How well do first-principles methods describe BaCu2Se2 (Pnma)?

Band gap
- calculated, PBEsol: 0.55 eV
- calculated, BEEF-vdW: 0.56 eV
- calculated, TASK: 1.56 eV
- calculated, r2SCAN+rVV10: 1.01 eV
- calculated, HISS: 2.14 eV
- calculated, evGW0@r2SCAN: 1.20 eV
- calculated, HSE06: 1.73 eV
- calculated, LDA: 0.61 eV
- calculated, GW (G0W0@r2SCAN): 1.11 eV
- calculated, PBE: 0.47 eV
- calculated, r²SCAN: 0.99 eV
- calculated, an optimally tuned hybrid with spin-orbit coupling: 2.00 eV
- calculated, M06-HF: 6.89 eV
- calculated, GLLB-SC: 1.59 eV
- lab: 1.8 eV (powder, 295 K, diffuse reflectance)

Volume
- calculated, BEEF-vdW: 22.81 Å³/atom
- calculated, HSE06: 22.02 Å³/atom
- calculated, PET-OMat-S (machine-learned potential): 22.07 Å³/atom
- calculated, LDA: 20.25 Å³/atom
- calculated, PET-OMAD-S (machine-learned potential): 20.83 Å³/atom
- calculated, PBEsol: 20.78 Å³/atom
- calculated, r2SCAN+D3: 21.19 Å³/atom
- calculated, HSE06+D3: 20.6 Å³/atom
- calculated, PBE: 22.08 Å³/atom
- calculated, r2SCAN+rVV10: 21.28 Å³/atom
- calculated, CHGNet 0.3.0 (machine-learned potential): 22.31 Å³/atom
- calculated, r²SCAN: 21.68 Å³/atom
- calculated, MACE-MPA-0 (machine-learned potential): 22.44 Å³/atom
- lab: 21.75 Å³/atom (diffraction)
- lab: 21.78 Å³/atom (diffraction)

Lattice thermal conductivity at 300 K
- calculated, Boltzmann equation in r2SCAN+rVV10: 0.86 W/(m K)
- lab: 1.06 W/(m K) (thermal conductivity, polycrystal, 97% dense, 303 K, laser flash)